Q: What does HSE06 give for In4AlSb5 (I-4m2)?
A: The theoretical smallest direct gap is 0.629 eV.

Q: What does MACE-MPA-0 (machine-learned potential) give for Cs2SnH6 (P-3m1)?
A: The volume is 20 Å³ per atom.

Q: What does optB88-vdW give for AgBaAs (P-6m2)?
A: The elastic constant C33 is 83.76 GPa, the elastic constant C44 is 23.52 GPa, the Poisson's ratio (Hill average) is 0.257, the longitudinal speed of sound in a polycrystal is 3.829 km/s, the transverse speed of sound in a polycrystal is 2.190 km/s and the elastic Debye temperature is 238.2 K.

Q: What does HSE06 give for CsCl-type CoSi ((001) biaxial strain, ε = -0.75%)?
A: The theoretical band gap is 0.0 eV.

Q: What does GW (G0W0 from PBEsol) give for RbLiGeF6 (P312)?
A: The theoretical smallest direct gap is 10.95 eV.

Q: What does AM05 give for Cd3STe2 (Imm2) ((001) biaxial strain, ε = -3%) (remark: without LO-TO splitting)?
A: The highest zone-center phonon is 280 cm⁻¹.

Q: What does WC give for MgB2GeN4 (I-42m)?
A: The theoretical band gap is 3.1 eV.

Q: What does HSE06 give for RuNiAgAl2 (I4mm)?
A: The theoretical band gap is 0.0 eV.

Q: What does PBEsol give for orthorhombic CdP2 ((001) biaxial strain, ε = -1.2%)?
A: The theoretical smallest direct gap is 1.619 eV.
Measurements on unstrained CdP2 (P43212) find a band gap of 2.02 eV (single crystal, 293 K).

Q: What does HSE06 give for Pt2Ni2CuRu3 (Fmmm) (+2% biaxial strain in the (001) plane, other dimensions held)?
A: The theoretical band gap is 0.0 eV.

Q: What does SevenNet-0 (machine-learned potential) give for BaCuSnGe2 (I4mm)?
A: The volume is 24 Å³ per atom.

Task: estimate the PBEsol result for ZrAgAl (P-6m2).
Answer: formation energy -0.3 eV per atom

Q: What does HSE06 give for Zn2AsBr (P-4m2)?
A: The theoretical smallest direct gap is 2.166 eV.

Task: estimate the LDA result for Si3GeN4O2 (P1) (remark: doubtful: it includes the strain energy of another functional's geometry).
Answer: energy of mixing from Ge2N2O and Si2N2O in the Cc structure 4.030 meV/atom

Task: estimate the rMGGAC result for RbIF (I4/mmm).
Answer: theoretical band gap 2.4 eV

Task: estimate the r2SCAN result for Ag2In (Cmcm) (+1.5% biaxial strain in the (001) plane, other dimensions held).
Answer: mean distance to the nearest neighbour 2.939 Å, shortest distance from In to its first shell of neighbours 2.970 Å and longest distance from In to its first shell of neighbours 3.170 Å